Simulation summary

According to HSE06, BiMgO2Br [Cmcm] (remark: without LO-TO splitting) has a highest phonon wavenumber at q = 0 (without LO–TO splitting) of 602 1/cm.

At the r2SCAN level, Li3AlF6 (trilithium hexafluoroaluminate) [R-3] (remark: without LO-TO splitting) shows a highest phonon wavenumber at q = 0 (without LO–TO splitting) of 597 1/cm.

According to r2SCAN, TaO(AsO4) [Pnma] (remark: without LO-TO splitting) has a highest phonon wavenumber at q = 0 (without LO–TO splitting) of 1026 1/cm.

At the r2SCAN+rVV10 level, BeBrCl [Cmmm] (remark: without LO-TO splitting) shows a highest phonon wavenumber at q = 0 (without LO–TO splitting) of 645 1/cm.

At the r2SCAN+rVV10 level, the barium silver bromide BaAgBr3 [Cmcm] (remark: without LO-TO splitting) shows a highest phonon wavenumber at q = 0 (without LO–TO splitting) of 169 1/cm.

According to r2SCAN, Na3Cu3O2Te [R-3m] (remark: without LO-TO splitting) has a highest phonon wavenumber at q = 0 (without LO–TO splitting) of 463 1/cm.

According to r2SCAN, ScP3O8F2 [P1] (remark: without LO-TO splitting) has a highest phonon wavenumber at q = 0 (without LO–TO splitting) of 1242 1/cm.

In experiments on LaO3H3 (hexagonal, P63/m), the highest zone-centre phonon is 3616 cm⁻¹ (powder, FT-IR). At the HSE06 level, LaO3H3 [C2/m] (remark: without LO-TO splitting) shows a highest phonon wavenumber at q = 0 (without LO–TO splitting) of 3848 1/cm.

At the r2SCAN level, the sodium aluminum phosphide Na3AlP2 [Ibam] (remark: without LO-TO splitting) shows a highest phonon wavenumber at q = 0 (without LO–TO splitting) of 409 1/cm.

At the r2SCAN level, K2NbSbO6 [R-3m] (remark: without LO-TO splitting) shows a highest phonon wavenumber at q = 0 (without LO–TO splitting) of 875 1/cm.

According to r2SCAN, zinc-blende germanium carbide [F-43m] (remark: without LO-TO splitting) has a highest phonon wavenumber at q = 0 (without LO–TO splitting) of 672 1/cm.

According to r2SCAN, Na2ZnGeO4 [Pc] (remark: without LO-TO splitting) has a highest phonon wavenumber at q = 0 (without LO–TO splitting) of 776 1/cm.